DFT results

We ran PBE on beta-pyrochlore CsW2O6 and found that its DOS near E_F (about ±0.4 eV) is 0.501 states/eV per atom.
When zinc-blende tin carbide(110) surface (hydrogen-terminated film, 7.2 Å thick) is calculated with PBE, the conduction band minimum below the vacuum level is 2.56 eV.
When GaInO3 (space group R32, No. 155) is calculated with r²SCAN, the volume is 11.1 Å³ per atom. In experiments on GaInO3 (P63/mmc), the volume is 11.42 Å³/atom (diffraction).
When LaCu2Si2(100) surface (space group I4/mmm, No. 139) (film thickness 8.2 Å) is calculated with r²SCAN, the DOS near E_F (about ±0.2 eV) is 0.444 states/eV per atom.
We ran HSE06 on the (11-20) surface of MgSnCS (space group R3m) (5.7 Å film) and found that its conduction band minimum below the vacuum level is 3.10 eV.
When MgMn6Ga3As3 (space group P-6m2, No. 187) is calculated with PBE, the net spin moment is 0.98 μB per atom.
When the neutral Cd_i defect in sphalerite-type cadmium selenide (32-atom supercell) is calculated with HSE06@PBE, the computed max. energy gap near E_F is 0.912 eV and the computed E_gap (HOMO-LUMO) is 0.797 eV. Experiment gives undoped CdSe (zincblende, F-43m) a band gap of 1.7 eV (300 K).
We ran PBE on LiSbTe2 (space group P-3m1) and found that its bulk modulus B is 31 GPa.
When Ca3Hg3AsP2 (space group P-6, No. 174) is calculated with PBEsol, the DOS near E_F (about ±0.4 eV) is 0.383 states/eV per atom.
We ran PBE on Co2NiSi6 (space group I4/mmm, No. 139) (remark: doubtful: it includes the strain energy of another functional's geometry) and found that its E_form is -0.45 eV atom⁻¹.
When zinc-blende scandium nitride (space group F-43m, No. 216) is calculated with revTPSS (remark: doubtful), the electron effective mass is 0.79 m_0.
When baddeleyite-type hafnium oxide(010) surface (film thickness 10.3 Å) is calculated with SevenNet-0 (machine-learned potential), the E_surf is 2.30 J/m².